Formula & Space group & Case & expt. & Functional & Remark & Result \\
\hline
Ba2CoAlF9 & P21 & - & - & PBE+U & - & ΔH$_{f}$ -3.71 eV per atom \\
hexagonal cadmium monosulfide (CdS) & No. 187 & - & CdS (F-43m): volume = 24.81 Å³/atom (diffraction) & optB88-vdW & - & average volume per atom 21.5 Å^3/atom \\
westerveldite (iron monoarsenide) & - & (010) plane strained biaxially by -2.4% & unstrained FeAs (Pnma): volume = 13.81 Å³/atom (diffraction) & MACE-MPA-0 (machine-learned potential) & - & average volume per atom 12.9 Å^3/atom \\
tetragonal Fe$_{4}$PtNi$_{3}$ & No. 123 & +2.25% shear deformation between [001] and [110] & - & DFT (PBEsol) & - & DOS near E$_{F}$ (about ±0.2 eV) 0.655 states/eV per atom; spin polarization near the Fermi level -34.82 %; maximum spin magnetic moment on a single atom 2.627 Bohr magnetons; elastic strain energy 2.457 meV atom⁻¹; shear stress 3.045 GPa \\
rhombohedral NaNCO & No. 160 & +1.6% uniaxial deformation along [0001] & - & DFT (PBE) & - & elastic strain energy 0.578 meV atom⁻¹; uniaxial stress (tension positive) 1.169 GPa \\
In3B3P5As & P3m1 & +1% uniaxial strain along [0001] & - & MACE-MPA-0 (machine-learned potential) & - & average volume per atom 18.9 Å^3/atom \\
rhombohedral HfSiC$_{2}$ & No. 160 & - & - & SCAN & - & ΔH$_{f}$ -0.12 eV per atom \\
hexagonal Cs$_{2}$MnGe$_{3}$O$_{9}$ & No. 176 & - & - & PBE+U & - & average volume per atom 15.7 Å^3/atom \\
L12 Fe$_{3}$Pt & - & - & - & MACE-MPA-0 (machine-learned potential) & - & Voigt–Reuss–Hill shear modulus 47.99 GPa; VRH Young's modulus 131.4 GPa; C$_{11}$ 191.5 GPa; C$_{12}$ 155.9 GPa; C$_{44}$ 90.75 GPa; Hill-averaged Poisson ratio 0.369 \\
CsCl-type thallium monoiodide & No. 221 & - & TlI (Cmcm): bulk modulus = 17.1 GPa & r2SCAN+rVV10 & - & K$_{0}$ 23 GPa \\
tetragonal SrAl$_{2}$TiO$_{6}$ & No. 123 & - & - & DFT (PBEsol) & doubtful & hole effective mass (harmonic mean over directions) 0.636 mₑ \\
trigonal Ga$_{2}$TeSe & No. 156 & (0001) plane strained biaxially by -0.8% & - & MACE-MPA-0+D3(BJ) (machine-learned potential) & - & elastic strain energy 0.886 meV atom⁻¹; avg. in-plane stress (+ = tension) -0.671 GPa \\